First-principles data

Task: estimate the HSE06+D3 result for triclinic C₆H₈O₄ (space group P1, triclinic) ((010) biaxial strain, ε∥ = +3.6%, ε⊥ = 0).
Answer: theoretical band gap 5.0 eV

Q: What does MACE-MPA-0+D3(BJ) (machine-learned potential) give for C7H8N4Te (space group P21) (-1% biaxial strain in the (010) plane)?
A: The ΔE vs. the undeformed cell is 0.182 meV per atom and the direction-averaged in-plane stress σip (positive for tension) is -0.288 GPa.

Task: estimate the DFT-r2SCAN result for rhombohedral ordered Mg₀.₅Cd₀.₅S₀.₅Se₀.₅ (space group R3m, rhombohedral) (-1.5% uniaxial deformation along [0001]).
Answer: average volume per atom 26 Å3/atom

Q: What does DFT (LDA) give for α-N (space group Pa-3) (at 1.5 GPa)?
A: The conduction-band effective mass is 1.16 m_e.

Task: estimate the SevenNet-0+D3(BJ) (machine-learned potential) result for tetragonal Ga₃PAs₂ (space group I4̄m2, tetragonal).
Answer: average volume per atom 22 Å3/atom

Task: estimate the GW (G₀W₀@r2SCAN) result for Na4AuI5 (space group R-3m).
Answer: theoretical band gap 3.0 eV

Q: What does DFT (LDA) give for CF₄ phase II?
A: The average volume per atom is 11 Å3/atom.
Experiment gives it a volume of 13.32 Å³/atom (diffraction).

Task: estimate the DFT-r2SCAN result for orthorhombic vanadium oxide VO₂ (space group Pbcn, orthorhombic).
Answer: ρ 4.722 g/cm³, average nearest-neighbour interatomic distance 1.827 angstrom, lattice parameter a 4.464 angstrom, unit-cell edge length b 5.375 angstrom, unit cell dimension c 4.862 angstrom and mean V-site bond distance (CN = 6) 1.934 angstrom
In the lab, VO2 (P21/c) shows a density of 4.65 g/cm³.

Task: estimate the MEAM (force field) result for MnFe3Co3 (space group Fmm2) (+2.4% uniaxial strain along [010]).
Answer: average volume per atom 12 Å3/atom

Task: estimate the DFT (LDA) result for Ti3InN (space group Pm-3m) (remark: doubtful: it includes the strain energy of another functional's geometry).
Answer: formation energy -1.2 eV/atom

Task: estimate the DFT-HSE06 result for tetragonal mercury cadmium sulfide Hg₂Cd₅S₇ (space group I4̄m2, tetragonal).
Answer: Debye temperature ΘD from the average sound velocity 209.1 K

Task: estimate the DFT-r2SCAN result for cubic ordered FeAl₁.₅Ga₀.₅ (space group Fd3̄m, cubic).
Answer: N(E) within ~0.4 eV of EF 0.623 states/eV per atom